First-principles data

cubic Pt7Al (Fm-3m, cubic) | SOGGA | electronic DOS in a window of about ±0.4 eV centered on the Fermi energy 0.960 states/eV per atom
Nb (Im-3m), Cr substituting for Nb, 1 in 32 | AM05 (remark: doubtful: it includes the strain energy of another functional's geometry) | substitution energy 0.45 eV
orthorhombic La4Zn3Bi8 (Fmm2, orthorhombic), neutral V(Bi) (site 2 of 3), 30-site supercell | DFT (PBEsol) | avg. 1NN radial relaxation around the defect (+ outward, − inward) -0.035 Å | greatest distance moved by any host atom 0.181 Å
monoclinic Hf4ZrSSe9 (Cm, monoclinic) | rev-vdW-DF2 | formation enthalpy -1.39 eV per atom
rhombohedral KScSe2 (R-3m, rhombohedral), neutral Se(i), 28-atom host supercell, chemical potentials taken from the elemental phases | hybrid DFT (HSE06) (remark: doubtful: it includes the strain energy of another functional's geometry) | defect formation energy 1.92 eV
monoclinic Zn5S2SeTe2(010) slab (Cm, monoclinic), 6.0 Å thick layer | hybrid DFT (HSE06) | mean NN distance 2.376 Å | distance between the top and bottom atomic planes of the slab 4.675 Å | shortest interatomic distance 2.266 Å
rhombohedral KTlI2 (R-3m, rhombohedral), Pb(Tl), on 1 of 7 sublattice sites | DFT-LDA (remark: doubtful: the moment doesn't fit the electron count, so bands are partly filled on this k-mesh) | total spin moment per cell 0.500 μB | maximum site-projected spin moment 0.352 μB
Zn3V2O8 (Cmce), Hf substituting for V, 1 in 4 | TM (remark: doubtful: the moment doesn't fit the electron count, so bands are partly filled on this k-mesh) | total spin moment per cell 0.508 μB | maximum site-projected spin moment 0.070 μB
La4Al3FeC4N4 (I-42m) | hybrid DFT (HSE06) (remark: doubtful: it includes the strain energy of another functional's geometry) | formation enthalpy -0.47 eV per atom
tetragonal Rh2In2Sn(100) slab (P4/mbm, tetragonal), 10.6 Å thick layer | hybrid DFT (HSE06) (remark: doubtful: it includes the strain energy of another functional's geometry) | surface energy γ 1.32 J m-2
monoclinic Mg2Sn3GeO6 (Cm, monoclinic) | DFT (r2SCAN) | formation enthalpy -1.75 eV per atom
ScPd2Ag (P4/mmm), neutral Pd-on-Ag antisite, 32-atom cell | hybrid DFT (HSE06) | electronic DOS in a window of about ±0.4 eV centered on the Fermi energy 0.108 states/eV per atom
Ru2Co2NiAl5, (11-20) surface slab, around 8 Å in thickness, indices relative to the ordered structure's axes, outermost Al exchanged for Cu | DFT (PBEsol) | work function Φ 4.94 eV
monoclinic Ag2HgGeS3Se (Cm, monoclinic) | r2SCAN+SOC (remark: doubtful: it includes the strain energy of another functional's geometry) | formation enthalpy -0.29 eV per atom
tetragonal Sc3Rh2Al(110) slab (P4/mmm, tetragonal), 9.1 Å thick layer | DFT (PBEsol) | work function Φ 4.00 eV
orthorhombic Sn5Ge9 (Imm2, orthorhombic), As(Ge) (site 7 of 9), on 1 of 18 sublattice sites | vdW-DF3-opt1 | electronic DOS in a window of about ±0.4 eV centered on the Fermi energy 0.174 states/eV per atom
In3AlGaPAs4 (C2) | hybrid DFT (HSE06) | volume 25.4 Å³ per atom
monoclinic Zr3Nb4N7 (Cm, monoclinic), neutral V(Zr) (site 1 of 3), 42-atom host supercell, chemical potentials taken from the elemental phases | hybrid DFT (HSE06) (remark: doubtful: it includes the strain energy of another functional's geometry) | defect formation energy 2.37 eV
tetragonal UBi2 (P4/nmm, tetragonal) | DFT (PBEsol) (remark: not the ground state) | volume 28.5 Å³ per atom; vs experimental value: volume = 29.33 Å³/atom (diffraction)
FePt6Cu (Fm-3m), neutral Fe vacancy, 32-atom cell | DFT (r2SCAN) (remark: not the ground state) | avg. 1NN radial relaxation around the defect (+ outward, − inward) -0.016 Å | greatest distance moved by any host atom 0.016 Å
beta-Ti3Au (Pm-3n, cubic), Fe(Ti), on 1 of 24 sublattice sites | HISS (remark: doubtful: the cell isn't fully relaxed) | electronic DOS in a window of about ±0.4 eV centered on the Fermi energy 0.419 states/eV per atom | degree of spin polarisation around E_F -7.48 % | total spin moment per cell 2.304 μB | maximum site-projected spin moment 3.368 μB
monoclinic PdSeO3 (C2/m, monoclinic), 2D sheet, 3 monolayers | optB86b-vdW | electron affinity χ 4.67 eV
monoclinic Li2CrCl4 (C2/c, monoclinic), neutral V(Li) (6-fold site), 28-site supercell | PBEsol+DMFT (remark: not the ground state) | largest persistent d-electron local moment in the paramagnet 3.973 μB | highest instantaneous on-site magnetic moment of the d electrons 4.028 μB
cubic MgScCu2 (Fm-3m, cubic), Sn(Mg), on 1 of 8 sublattice sites | SOGGA | electronic DOS in a window of about ±0.4 eV centered on the Fermi energy 0.566 states/eV per atom